Simulation summary

PBEsol gives KMgBi (P4/nmm) a lowest optical phonon at the zone centre (negative if imaginary) of 54.07 cm⁻¹, a mean lattice thermal conductivity at 300 K of 2.385 W/(m K), a lattice thermal conductivity across the c axis at 300 K of 3.136 W/(m K), a lattice thermal conductivity along the c axis at 300 K of 0.882 W/(m K) and a mean lattice thermal conductivity at 300 K with a single isotope of each element of 2.415 W/(m K). Measurements on it find a thermal conductivity of 0.929 W/(m K) (single crystal, along c, 300 K, steady-state heater and sink) and a thermal conductivity of 3.4 W/(m K) (single crystal, in the basal plane, 300 K, steady-state heater and sink).
LDA predicts that rock salt LaP (Fm-3m) (at 2 GPa) has a volume of 25.8 Å³/atom. Experiment gives LaP (Fm-3m) at ambient pressure a volume of 27.34 Å³/atom (diffraction).
LDA gives BaSr2Al3Si3H3 (R3) a hole mass (harmonic mean over directions) of 0.535 m_e, a shear modulus (Hill average) of 44.30 GPa, a Young's modulus (Hill average) of 105.7 GPa, a highest zone-centre vibration of the computed cell of 1212 cm⁻¹, an energy of mixing from SrAlSiH and BaAlSiH in the P3m1 structure of 2.855 meV/atom and a Poisson's ratio (Hill average) of 0.194.
PBEsol predicts that delafossite CuAlO2 (R-3m) (at 12 GPa) has a volume of 9.3 Å³/atom. In experiments on CuAlO2 (R-3m) at ambient pressure, the volume is 10.04 Å³/atom (diffraction).